sX-LDA gives Cs2NiBrCl5 in I4mm (remark: doubtful: the cell may not be fully relaxed) an electron effective mass of 1.08 electron masses. DFT (PBEsol) gives LaGaN₂ in P3₁21 an electron effective mass of 0.92 electron masses. r2SCAN meta-GGA predicts that Cd5HgS4Se2 in P3m1 has a formation energy of -0.68 eV per atom. DFT (PBEsol) predicts that Mg2GdNi9 in R-3m has a volume of 12.9 Å³ per atom. TPSS gives hexagonal ZrO (at 10 GPa) a calculated band gap of 0.00 eV. DFT (PBEsol) gives double perovskite Ba₂YSbO₆ ([110]–[001] shear strain: +4.5%) a hole mass (harmonic mean over directions) of 1.349 m_e, an energy relative to the unstrained cell of 6.947 meV/atom and a shear stress of 3.343 GPa. r2SCAN meta-GGA predicts that CoNiAl₃ in Imm2 (biaxially strained by +1% in the (100) plane) has a density of states within about 0.2 eV of the Fermi level of 0.593 states/eV per atom, an energy relative to the unstrained cell of 2.174 meV/atom and a mean in-plane stress, positive in tension of 2.807 GPa. r2SCAN meta-GGA predicts that ZrAu₃S₄ in P4̄3m has a Poisson's ratio (Hill average) of 0.305 and a longitudinal speed of sound in a polycrystal of 2.657 km/s. DFT (PBEsol) gives LiSeAsS in Cm (biaxially strained by -1% in the (100) plane) a median energy of the optical transitions of 1.043 eV. SevenNet-0 (machine-learned potential) gives Ta₄V₂FeCo in P4/mmm (remark: without LO-TO splitting) a highest zone-center phonon of 231 cm⁻¹. SevenNet-0 (machine-learned potential) gives In₆AlPSb₆ in Imm2 an elastic Debye temperature of 161.9 K. rigid-ion Morse (force field) gives MnO in R3̄m (biaxially strained by -1.2% in the (0001) plane) (remark: doubtful) an energy relative to the unstrained cell of 2.567 meV/atom and a mean in-plane stress, positive in tension of -3.188 GPa. SCAN gives Li5AgO4 in C2/m an electron effective mass of 1.02 electron masses. r2SCAN meta-GGA gives C₂₆H₁₈N₄Ni in Cmc2₁ (at 6 GPa) a hole mass (harmonic mean over directions) of 1.622 m_e. HSE06 hybrid DFT gives Pb7SnSe8 in Fm-3m (+1% biaxial strain in the (001) plane, other dimensions held) a mean distance to the nearest neighbour of 3.072 Å, a shortest distance from Se to its first shell of neighbours of 3.045 Å and a longest distance from Se to its first shell of neighbours of 3.137 Å. WC gives LiMgSc₈Ag₂Zn₄ in P2/m a density of states within about 0.4 eV of the Fermi level of 0.991 states/eV per atom. r2SCAN meta-GGA predicts that Os₂B₃ in P6₃/mmc (remark: doubtful) has an elastic constant C13 of 204.5 GPa. RPA@r2SCAN gives Mn5Pd in Pmmm a formation energy of 0.12 eV per atom. DD-RSH-CAM predicts that C₆H₁₀N₄O in P1̄ (at 1 GPa) has a calculated band gap of 7.17 eV. r2SCAN+D3(BJ)-ATM+SOC predicts that Rh₇Li in Fm3̄m has a volume of 13.4 Å³ per atom. CAM-B3LYP gives YIn₂AlN₄ in I4/mmm a calculated band gap of 3.85 eV. DFT (PBEsol) gives tetragonal SrTiO₃ a volume of 11.8 Å³ per atom. When SrTiO3 (I4/mcm) is measured, the volume is 11.84 Å³/atom (diffraction). r2SCAN meta-GGA predicts that LaCu₂Ga in P6₃/mmc has a density of states within about 0.2 eV of the Fermi level of 0.778 states/eV per atom. PBEsol+DMFT gives Mn₃AuN in P4̄m2 a calculated band gap of 0.00 eV.